Simulation summary

crystal & symmetry & method & remark & result & experiment \\
\hline
Cd$_2$HgSeTe$_2$ & I$\bar{4}$m2, No. 119 & PET-OMat-S (machine-learned potential) & - & elastic constant C44 20.48 GPa; Poisson's ratio (Hill average) 0.330; longitudinal speed of sound in a polycrystal 3.018 km/s; transverse speed of sound in a polycrystal 1.521 km/s; elastic Debye temperature 156.2 K & - \\
AuGa$_2$ & Fm$\bar{3}$m, No. 225 & DFT (PBE) & - & elastic constant C44 21.78 GPa; Poisson's ratio (Hill average) 0.392; longitudinal speed of sound in a polycrystal 3.123 km/s; transverse speed of sound in a polycrystal 1.317 km/s; elastic Debye temperature 163.6 K & Debye temperature 192 K (calorimetric, specific heat at 1.4-4.2 K) \\
TaP & I4$_1$md, No. 109 & DFT (PBEsol) & - & elastic constant C44 117.5 GPa; Poisson's ratio (Hill average) 0.266; longitudinal speed of sound in a polycrystal 5.798 km/s; transverse speed of sound in a polycrystal 3.272 km/s; elastic Debye temperature 434.9 K & - \\
TaSi$_3$C$_4$ & P3m1, No. 156 & PET-OMAD-S (machine-learned potential) & - & elastic constant C44 57.15 GPa; Poisson's ratio (Hill average) 0.287; longitudinal speed of sound in a polycrystal 7.723 km/s; transverse speed of sound in a polycrystal 4.221 km/s; elastic Debye temperature 624.6 K & - \\
AlB$_2$N$_2$P & I$\bar{4}$m2, No. 119 & SevenNet-0 (machine-learned potential) & doubtful: it relaxed to a cell whose proportions differ from the given one's by over 8% & elastic constant C44 89.75 GPa; Poisson's ratio (Hill average) 0.312; Vickers hardness (empirical estimate) 12.59 GPa; longitudinal speed of sound in a polycrystal 9.639 km/s; transverse speed of sound in a polycrystal 5.035 km/s; elastic Debye temperature 804.6 K & - \\
AlSb & F$\bar{4}$3m, No. 216 & DFT (PBEsol) & - & elastic constant C44 37.21 GPa; Poisson's ratio (Hill average) 0.270; Vickers hardness (empirical estimate) 4.404 GPa; longitudinal speed of sound in a polycrystal 4.675 km/s; transverse speed of sound in a polycrystal 2.624 km/s; elastic Debye temperature 282.5 K & C44 41.6 GPa (cubic ZnS structure), Poisson's ratio 0.33 (zincblende), Knoop hardness 395 kgf/mm² (sphalerite, 25 g load), longitudinal speed of sound 4.91 km/s, transverse speed of sound 2.84 km/s, Debye temperature 292 K (referred to 0 K) \\
GaAl$_2$PSb$_2$ & P3m1, No. 156 & DFT (PBEsol) & - & elastic constant C44 29.47 GPa; Poisson's ratio (Hill average) 0.268; Vickers hardness (empirical estimate) 5.018 GPa; longitudinal speed of sound in a polycrystal 4.967 km/s; transverse speed of sound in a polycrystal 2.796 km/s; elastic Debye temperature 312.9 K & - \\
RuCuAl$_4$ & I422, No. 97 & SevenNet-l3i5 (machine-learned potential) & - & elastic constant C44 30.11 GPa; Poisson's ratio (Hill average) 0.389; longitudinal speed of sound in a polycrystal 5.373 km/s; transverse speed of sound in a polycrystal 2.290 km/s; elastic Debye temperature 308.5 K & - \\
InBNP & R3m, No. 160 & DFT (PBEsol) & - & elastic constant C44 52.42 GPa; Poisson's ratio (Hill average) 0.264; longitudinal speed of sound in a polycrystal 6.780 km/s; transverse speed of sound in a polycrystal 3.838 km/s; elastic Debye temperature 530.6 K & - \\
Al$_3$NP$_2$ & P3m1, No. 156 & PBEsol+D3(BJ) & - & elastic constant C44 41.15 GPa; Poisson's ratio (Hill average) 0.297; Vickers hardness (empirical estimate) 7.378 GPa; longitudinal speed of sound in a polycrystal 8.062 km/s; transverse speed of sound in a polycrystal 4.328 km/s; elastic Debye temperature 563.5 K & - \\
Zr$_2$HfC$_3$ & I4/mmm, No. 139 & PET-OMAD-S (machine-learned potential) & - & elastic constant C44 114.5 GPa; Poisson's ratio (Hill average) 0.236; longitudinal speed of sound in a polycrystal 6.945 km/s; transverse speed of sound in a polycrystal 4.084 km/s; elastic Debye temperature 579.7 K & - \\
chalcopyrite AgGaTe$_2$ & - & PET-OMAD-S (machine-learned potential) & - & elastic constant C44 23.33 GPa; Poisson's ratio (Hill average) 0.333; longitudinal speed of sound in a polycrystal 3.398 km/s; transverse speed of sound in a polycrystal 1.702 km/s; elastic Debye temperature 182.9 K & longitudinal speed of sound 2.99 km/s, Debye temperature 212 K (chalcopyrite) \\
B$_2$AlN$_3$ & P3m1, No. 156 & PET-OMAD-S (machine-learned potential) & - & elastic constant C44 156.8 GPa; Poisson's ratio (Hill average) 0.220; Vickers hardness (empirical estimate) 29.37 GPa; longitudinal speed of sound in a polycrystal 12.63 km/s; transverse speed of sound in a polycrystal 7.566 km/s; elastic Debye temperature 1280 K & - \\
NbZr$_2$TiN$_4$ & P4/mmm, No. 123 & PET-OMat-S (machine-learned potential) & - & elastic constant C44 94.87 GPa; Poisson's ratio (Hill average) 0.287; longitudinal speed of sound in a polycrystal 7.809 km/s; transverse speed of sound in a polycrystal 4.266 km/s; elastic Debye temperature 631.2 K & - \\
ordered Ge$_{0.375}$Si$_{0.625}$ & P$\bar{4}$m2, No. 115 & PET-OMAD-S (machine-learned potential) & - & elastic constant C44 59.28 GPa; Poisson's ratio (Hill average) 0.252; Vickers hardness (empirical estimate) 7.157 GPa; longitudinal speed of sound in a polycrystal 6.335 km/s; transverse speed of sound in a polycrystal 3.649 km/s; elastic Debye temperature 438.0 K & - \\
rhombohedral NaN$_3$ & - & DFT (PBEsol) & - & elastic constant C44 -0.49 GPa & - \\
Zr2HfCN2 & I4/mmm & PET-OMAD-S (machine-learned potential) & - & elastic constant C44 114.8 GPa; Poisson's ratio (Hill average) 0.242; longitudinal speed of sound in a polycrystal 6.832 km/s; transverse speed of sound in a polycrystal 3.983 km/s; elastic Debye temperature 575.5 K & - \\
Li$_2$PdAl & F$\bar{4}$3m, No. 216 & DFT (PBEsol) & - & elastic constant C44 54.48 GPa; Poisson's ratio (Hill average) 0.304; longitudinal speed of sound in a polycrystal 5.182 km/s; transverse speed of sound in a polycrystal 2.749 km/s; elastic Debye temperature 381.9 K & - \\
InAl$_2$SbAs$_2$ & I$\bar{4}$m2, No. 119 & PET-OMAD-S (machine-learned potential) & - & elastic constant C44 37.85 GPa; Poisson's ratio (Hill average) 0.282; Vickers hardness (empirical estimate) 4.367 GPa; longitudinal speed of sound in a polycrystal 4.559 km/s; transverse speed of sound in a polycrystal 2.514 km/s; elastic Debye temperature 279.3 K & - \\
3C-SiC & F-43m & DFT (PBEsol) & - & elastic constant C44 243.8 GPa; Poisson's ratio (Hill average) 0.171; Vickers hardness (empirical estimate) 28.27 GPa; longitudinal speed of sound in a polycrystal 12.10 km/s; transverse speed of sound in a polycrystal 7.622 km/s; elastic Debye temperature 1147 K & C44 251 GPa (3C, Brillouin spectroscopy), Poisson's ratio 0.17 (3C, 298 K, isotropic aggregate average from single-crystal elastic constants), Vickers hardness 2550 kgf/mm², or 25.01 GPa (β, ceramic, 2 kgf load, hot pressed), longitudinal speed of sound 11.2 km/s (cubic), Debye temperature 1200 K (3C, 300 K); SiC (phase not stated): transverse speed of sound 7485 m/s (ceramic) \\
HfNbN$_2$ & P$\bar{6}$m2, No. 187 & SevenNet-0 (machine-learned potential) & - & elastic constant C44 106.4 GPa; Poisson's ratio (Hill average) 0.303; longitudinal speed of sound in a polycrystal 6.531 km/s; transverse speed of sound in a polycrystal 3.473 km/s; elastic Debye temperature 512.3 K & - \\
GaBP$_2$ & P$\bar{4}$m2, No. 115 & PET-OMAD-S (machine-learned potential) & - & elastic constant C44 86.62 GPa; Poisson's ratio (Hill average) 0.245; Vickers hardness (empirical estimate) 10.63 GPa; longitudinal speed of sound in a polycrystal 7.372 km/s; transverse speed of sound in a polycrystal 4.284 km/s; elastic Debye temperature 568.6 K & - \\
Re & Fm-3m & DFT (r2SCAN) & doubtful & elastic constant C44 240.6 GPa & - \\